A neutral Zn vacancy (site 2 of 2) in Mg4Zn3O7 in C2/m (56-atom cell) was studied in DFT-PBE (remark: doubtful: the moment doesn't fit the electron count, so bands are partly filled on this k-mesh), where its net spin moment of the cell equals 0.665 μB and its largest spin moment on one atom equals 0.111 μB.

Within DFT-PBEsol, substitutional Nb on the Zr site in ordered Ba0.5Sr0.5ZrO3 in I-42m, tetragonal (1 in 8) (remark: doubtful: the moment doesn't fit the electron count, so bands are partly filled on this k-mesh) is found to have a net spin moment of the cell of 0.555 μB and a largest spin moment on one atom of 0.147 μB.

Substitutional Cu on the Co site in CoPtAl2 in P4/mmm, tetragonal (1 in 8) was studied in DFT-PBEsol, where its substitution energy equals 0.8 eV.

Within PBE+D3(BJ), a sheet of hexagonal GaTe in P63/mmc (2 layers) is found to have a mean distance to the nearest neighbour of 2.561 Å, a height between the outermost atoms of 13.38 Å and a mean spacing of the layers of 8.369 Å.

Within PBE+D3(BJ), NbWMoS6 in Cm, monoclinic is found to have a density of states within about 0.2 eV of the Fermi level of 0.336 states/eV per atom.

An ultrathin sheet of β-InSe in P63/mmc, hexagonal (2 layers) was studied in PBE0@PBE, where its calculated band gap equals 2.3 eV. Experiment gives InSe (P63/mmc) a band gap of 1.34 eV (as the energy of the lowest free exciton, at 17 K, by optical absorption, on a single crystal).

The (11-20) surface plane of Zn3STe2 in P3m1, trigonal (8.3 Å film) was studied in DFT-PBEsol, where its electron affinity equals 3.6 eV.

Within PBE+D3(BJ), HfSTe in P3m1, trigonal is found to have an energy of formation of -1.2 eV per atom.

Pd substituting for Ni in PtNiSi2 in Pmc21 (1 in 8) was studied in AM05, where its density of states within about 0.4 eV of the Fermi level equals 0.270 states/eV per atom.

Hf2ZrS4Te2 in C2/m, monoclinic was studied in optB88-vdW (remark: doubtful), where its mean electron mass equals 0.65 electron masses.

Within optB88-vdW, the (10-10) surface of HfZr2N3 in P-3m1 (8.3 Å film) (remark: doubtful: it includes the strain energy of another functional's geometry) is found to have a surface energy of 2.9 J/m².

Within DFT (r2SCAN), As substituting for S (site 3 of 3) in Hf2TiS3Se3 in P3m1 (16.7% As) (remark: doubtful) is found to have a net spin moment of the cell of 0.165 μB and a largest spin moment on one atom of 0.053 μB.